DFT results

Q: What does evGW0 from r2SCAN give for cubic CdO2 in No. 205?
A: The E_g^dir (evGW₀) is 3.86 eV.

Q: What does evGW0 from r2SCAN give for AuBa2Bi in No. 225?
A: The E_g^dir (evGW₀) is 1.44 eV.

Q: What does evGW0 from r2SCAN give for AgCdInS3 in No. 122?
A: The E_g^dir (evGW₀) is 1.80 eV.

Task: estimate the evGW0 from r2SCAN result for LN-type O3SnZn.
Answer: E_g^dir (evGW₀) 3.86 eV
Experiment gives it a band gap of 3.4 eV.

Q: What does evGW0 from r2SCAN give for BaH6KRh in No. 216?
A: The E_g^dir (evGW₀) is 5.25 eV.

Q: What does evGW0 from r2SCAN give for mullite-type Bi2Ga4O9?
A: The E_g^dir (evGW₀) is 5.17 eV.
Experimentally, Bi2Ga4O9 (Pbam) has a band gap of 2.75 eV (powder).

Q: What does evGW0 from r2SCAN give for CaO11Ti5 in No. 14?
A: The E_g^dir (evGW₀) is 4.94 eV.

Q: What does evGW0 from r2SCAN give for Cd2Te3Zn in No. 9?
A: The E_g^dir (evGW₀) is 1.99 eV.